DFT results

orthorhombic Ag2 Ge1 S3 (Cmc21) was studied in HSE06+D3, where its E_form equals -0.3 eV/atom. Experimentally, it has a formation enthalpy of -198 kJ/mol (298 K, EMF). 1T-titanium(IV) selenide was studied in PBE+D3, where its E_form equals -1.1 eV/atom. Within RPBE, B2 NiGa (Pm-3m) is found to have an E_form of -0.3 eV/atom. In experiments on it, the formation enthalpy is -91 kJ/mol (B2). naquite (iron monosilicide) was studied in revPBE, where its E_form equals -0.5 eV/atom. Experiment gives it a formation enthalpy of -19.2 kcal/mol (FeSi type). tetragonal WOCl4 (tungsten tetrachloride oxide) (I4) was studied in revTPSS (remark: it relaxed far from the starting structure), where its E_form equals -1.2 eV/atom. Experimentally, it has a formation enthalpy of -671.1 kJ/mol (tetragonal, 298 K). B2 titanium nickelide was studied in r2SCAN+D3, where its E_form equals -0.3 eV/atom. When it is measured, the formation enthalpy is -62.19 kJ/mol (solution calorimetry in liquid Al). tetragonal Au2 Ti1 (I4/mmm) (on the r2SCAN structure) was studied in RPA (remark: from hcp Ti), where its E_form equals -0.4 eV/atom. Within DFT-PBE, RbY(TeO3)2 (Pnma) is found to have an E_form of -1.9 eV/atom.